## CuAl$_{2}$O$_{4}$ [Fd-3m], Ir$_{\mathrm{Al}}$, 25% Ir doping
HSE06 results
net spin magnetisation per cell: 2 μB
largest local magnetic moment (spin contribution): 0.530 μB

## CsRb$_{3}$Au$_{4}$ [R-3m], (11-20) slab, 11.5 Å thick film
HISS results
ionization potential: 3.63 eV

## SrY$_{4}$Rh$_{5}$ [P4/mmm], (110) slab, 7.2 Å thick film
GGA-PBEsol results
remark: doubtful
density of states within about 0.2 eV of the Fermi energy: 0.714 states/eV per atom

## Sc$_{2}$Ti$_{2}$Sn$_{2}$O [I4/mmm], (100) slab, 8.2 Å thick film
LDA results
calculated band gap: 0.00 eV

## Mn$_{3}$Pt [Pm-3m]
BEEF-vdW results
density of states within about 0.2 eV of the Fermi energy: 1.153 states/eV per atom
mean carrier speed at the Fermi energy: 3.701 10⁵ m/s
spin polarization P close to the Fermi level: 15.98 %
largest local magnetic moment (spin contribution): 0.653 μB
experimental value: ordered moment = 3 μB (for Mn, give or take 0.3, at 77 K, by neutron diffraction, on a powder)

## Au$_{9}$CuAg$_{2}$ [Cmmm]
r²SCAN results
ΔE$_{f}$: -0.02 eV per atom

## W$_{3}$MoS$_{7}$Se [Pm], freestanding sheet, 2-layer slab
HSE06@PBE results
calculated direct gap E$_{g}$,dir: 1.973 eV

## AcOBr [P4/nmm]
r²SCAN results
static dielectric constant ε$_{0}$: 13.1

## WMoSSe3 [P21/m]
rVV10 results
remark: without LO-TO splitting
highest phonon wavenumber at q = 0 (without LO–TO splitting): 385 1/cm

## KBr$_{3}$ [R-3m], (11-20) slab, 10.6 Å thick film
PBEsol+D3(BJ) results
ionization potential: 5.94 eV

## RbZnI$_{3}$ [C2/m], (001) slab, 17.5 Å thick film
HSE06 results
calculated band gap: 4.34 eV

## HfGe2SiO8 [Pm], neutral Si vacancy, 48-atom cell
DD-r2SCANH results
calculated ε(lowest unoccupied) − ε(highest occupied): 3.003 eV
net spin magnetisation per cell: 4 μB
largest local magnetic moment (spin contribution): 0.732 μB